PET-OMat-S (machine-learned potential) run on 4H-SiC, -0.5% axial strain in the [0001] direction finished: volume = 10.4 Å³/atom [measured: unstrained SiC (R3m): volume = 10.33 Å³/atom (diffraction)]
GGA-PBE run on InVO4 (Cmmm) finished: volume = 11.7 Å³/atom [measured: InVO4 (Cmcm): volume = 13.53 Å³/atom (diffraction)]